First-principles data

With r²SCAN, we obtain for monoclinic Bi₅Nb₃O₁₆ (space group P2) a volume per atom of 14 Å^3/atom.
With r2SCAN+rVV10, we obtain for triclinic Cs₂WO(O₂)F₄ (space group P1) a ΔE_f of -2.6 eV/atom.
Calculations on triclinic Mg₂HfSn₃I₁₄ (space group P1) with HSE06 yield a volume per atom of 45 Å^3/atom.
With DD-RSH-CAM with spin-orbit coupling, we obtain for triclinic LiBTeO₅ (space group P-1) a calculated energy gap of 6.1 eV.
Calculations on the (01-11) face of trigonal NiCuSn₂ (space group P-3m1) (ISPIN = 1) with r²SCAN yield a work function Φ of 4.4 eV.
With r2SCAN+U, we obtain for hulsite (Fe₃O₂(BO₃)) a bulk modulus K of 175 GPa.
With r2SCAN+rVV10, we obtain for NaNb4W2Bi (space group P4/nmm) a magnetization M of 0.0 μ_B/atom.
With r2SCAN, against HSE06's band edges, we obtain for substitutional N on the O site in monoclinic PbGe₂O₅ (space group P2₁/c) a donor transition level below the conduction band minimum of 3.58 eV, an acceptor level above the VBM of 1.30 eV and a N defect level depth (deepest level) of 1.30 eV.
Calculations on triclinic (H₃O)PbFe₅(HSO₄)₆(SO₄)₆ (space group P1) with r2SCAN+U yield a ΔE_f of -1.5 eV/atom.
With r2SCAN+rVV10, we obtain for triclinic Ba₈Bi₄Rh₃IrO₂₀ (space group P1) a ΔE_f of -2.0 eV/atom.
With HSE06, we obtain for monoclinic Sn(SO₄)F₂ (space group P2₁/c) a calculated smallest direct gap of 4.69 eV.
Calculations on Ba4Pt2HfTiO12 (space group R-3m) with an optimally tuned hybrid with spin-orbit coupling yield a calculated energy gap of 3.0 eV.
Experimentally, BaBiO3 (orthorhombic) has a density of 7.88 g/cm³. Calculations on low-temperature monoclinic BaBiO3 (space group P21/c) with r²SCAN yield a mass density of 7.90 g/cm^3, a decomposition energy (negative if stable) of -21 meV per atom and an E_coh per atom of 4.56 eV/atom.
Calculations on tetragonal SrNdAlGeO₆ (space group P4₂/m) with HSE06 (remark: 4f levels left out) yield a calculated smallest direct gap of 5.40 eV and a calculated fundamental gap including spin–orbit effects of 5.40 eV.
With r²SCAN, we obtain for Na2Sc5AlSn2O2 (space group I4/mmm) an elastic shear modulus of 32 GPa and a modulus of elasticity of 79 GPa.
With r²SCAN, we obtain for orthorhombic Mn₆B₅C (space group Amm2) a magnetization M of 1.1 μ_B/atom.
With spin-polarised G0W0 from r2SCAN (with r2SCAN+U's spin-orbit coupling added), we obtain for monoclinic NiAlO(AsO₄) (space group C2/c) (start: r²SCAN) a QP gap E_g (G0W0/r2SCAN, with spin-orbit interaction) of 4.98 eV, a CBM exchange splitting Δ_ex (G₀W₀/r²SCAN + SOC) of 0.00 eV and an onset of unoccupied d states measured from the conduction band bottom (G0W0+SOC, r2SCAN starting point) of 0.00 eV.
With r2SCAN+rVV10, we obtain for Ag2Ga2TeSe3 (space group C2) a volume per atom of 26 Å^3/atom.
With r²SCAN, we obtain for the (001) face of orthorhombic Nd₇Ni₆In₂Sn (space group Amm2) (remark: on the second side of (001), next to Nd and Sn) a r2SCAN N₂* dissociation barrier of 1.58 eV, a DFT-r2SCAN transition-state energy for bond cleavage in N₂ of -0.33 eV and a r2SCAN dissociative adsorption energy of N₂ (adjacent fragments) of -2.83 eV.
Measurements on BaY2PdO5 (P4/mbm) find a volume of 13.78 Å³/atom (diffraction). With r2SCAN+rVV10, we obtain for tetragonal BaY₂PdO₅ (space group P4/mbm) a volume per atom of 14 Å^3/atom.
Calculations on the (010) face of orthorhombic NdAlO₃ (space group Cmcm) with r²SCAN yield a surface formation energy of 1.2 J m-2.
Calculations on rhombohedral Rb₃Tl₄I₇ (space group R3) with r²SCAN yield a volume per atom of 47 Å^3/atom.
Calculations on the (001) face of triclinic KW₅ReAsTe₇ (space group P1) with r²SCAN (remark: on the K side of (001), next to Re) yield a r2SCAN E_act for surface dissociation of CH₄ (gas-phase initial state) of 0.69 eV, a r2SCAN CH₄* dissociation barrier of 0.81 eV and a DFT-r2SCAN transition-state energy for bond cleavage in CH₄ of 0.69 eV.
Calculations on cherepanovite (RhAs) with r2SCAN+rVV10 yield a ΔE_f of -0.5 eV/atom.
Calculations on the (010) face of orthorhombic RhGe (space group Pnma) with r²SCAN yield a work function Φ of 4.6 eV.
Calculations on orthorhombic RhGeTe (space group Pbca) with HSE06 yield a calculated energy gap of 0.7 eV.
With rev-vdW-DF2, we obtain for triclinic Si₁₅As₁₆P₂S₁₅ (space group P1) a volume per atom of 23 Å^3/atom.
With r²SCAN, we obtain for orthorhombic SrMg₂As₂ (space group Pnma) an elastic shear modulus of 23 GPa and a modulus of elasticity of 59 GPa.
In experiments on ZnS (β (cubic)), the band gap is 3.6 eV (direct). With HSE06, we obtain for ZnS (space group Pnma) a calculated energy gap of 3.4 eV.
With r2SCAN+rVV10, we obtain for tetragonal AgCu₂VTe₄ (space group P-42m) a mass density of 6.13 g/cm^3, a decomposition energy (negative if stable) of 29 meV per atom and an E_coh per atom of 3.54 eV/atom.
In experiments on SnNb2O6 (C2/c), the volume is 12.87 Å³/atom (diffraction). Calculations on foordite SnNb₂O₆ with r2SCAN+rVV10 yield a volume per atom of 13 Å^3/atom.
With r²SCAN, we obtain for rhombohedral SrPbYTaO₆ (space group R3) a magnetization M of 0.0 μ_B/atom.